Calculated properties

At the r2SCAN meta-GGA level, t-ZrO$_2$ shows a highest vibration at Γ, without the longitudinal shift of 647 cm⁻¹, a strongest Raman line between 120 and 400 cm⁻¹ of 300 cm⁻¹, a scattering efficiency of the strongest Raman line between 120 and 400 cm⁻¹ of 388.4 10⁻⁹ per cm and steradian, a share of the strongest Raman line between 120 and 400 cm⁻¹ in the spectrum's area of 52 % and a scattering efficiency of all the Raman lines between 120 and 400 cm⁻¹, longitudinal ones aside of 504.8 10⁻⁹ per cm and steradian. In experiments on it, the highest zone-centre phonon is 648 cm⁻¹ (tetragonal, powder, Raman spectroscopy).
At the r2SCAN+rVV10 level, alpha-Bi$_2$O$_2$(SeO$_3$) shows a highest vibration at Γ, without the longitudinal shift of 817 cm⁻¹, a strongest Raman line between 700 and 1400 cm⁻¹ of 817 cm⁻¹, a scattering efficiency of the strongest Raman line between 700 and 1400 cm⁻¹ of 330.6 10⁻⁹ per cm and steradian, a share of the strongest Raman line between 700 and 1400 cm⁻¹ in the spectrum's area of 14 % and a scattering efficiency of all the Raman lines between 700 and 1400 cm⁻¹, longitudinal ones aside of 413.2 10⁻⁹ per cm and steradian.
According to r2SCAN meta-GGA, Cd12 In1 Na1 in P$\bar{6}$, no. 174 has a highest vibration at Γ, without the longitudinal shift of 202 cm⁻¹, a lowest optical vibration of 30 cm⁻¹ and a frequency of Na in step with its own copies of 177 cm⁻¹.
At the r2SCAN meta-GGA level, Li1 N2 U1 in I4$_1$/amd, no. 141 shows a highest vibration at Γ, without the longitudinal shift of 512 cm⁻¹, a share of the strongest infrared line in the strength of all of 58 %, a strength of the strongest infrared line of 4785 km/mol per formula unit, a strength per volume of all the infrared lines of 153.64 km/mol per Å³ and a frequency of the strongest infrared line of 455 cm⁻¹.
According to r2SCAN+U, Al4 Ni1 O8 Zn1 in F$\bar{4}$3m, no. 216 has a highest vibration at Γ, without the longitudinal shift of 782 cm⁻¹, a share of the strongest infrared line in the strength of all of 32 %, a strength of the strongest infrared line of 3203 km/mol per formula unit, a strength per volume of all the infrared lines of 76.02 km/mol per Å³ and a frequency of the strongest infrared line of 488 cm⁻¹.
According to r2SCAN meta-GGA, Ca3 Mg5 Zn10 in Cc, no. 9 has a highest vibration at Γ, without the longitudinal shift of 280 cm⁻¹, a lowest optical vibration of 51 cm⁻¹ and a frequency of Ca in step with its own copies of 172 cm⁻¹.
At the r2SCAN meta-GGA level, Si2B2O7 in Pmn21 shows a highest vibration at Γ, without the longitudinal shift of 1363 cm⁻¹, a share of the strongest infrared line between 770 and 1250 cm⁻¹ in the strength of all of 20 %, a strength of the strongest infrared line between 770 and 1250 cm⁻¹ of 2053 km/mol per formula unit, a strength per volume of all the infrared lines between 770 and 1250 cm⁻¹ of 46.94 km/mol per Å³ and a strongest infrared line between 770 and 1250 cm⁻¹ of 1116 cm⁻¹.
At the r2SCAN meta-GGA level, Ba5Nb4O15 in P-3m1 shows a highest vibration at Γ, without the longitudinal shift of 849 cm⁻¹, a strongest Raman line between 120 and 400 cm⁻¹ of 303 cm⁻¹, a scattering efficiency of the strongest Raman line between 120 and 400 cm⁻¹ of 245.1 10⁻⁹ per cm and steradian, a share of the strongest Raman line between 120 and 400 cm⁻¹ in the spectrum's area of 17 % and a scattering efficiency of all the Raman lines between 120 and 400 cm⁻¹, longitudinal ones aside of 384.4 10⁻⁹ per cm and steradian.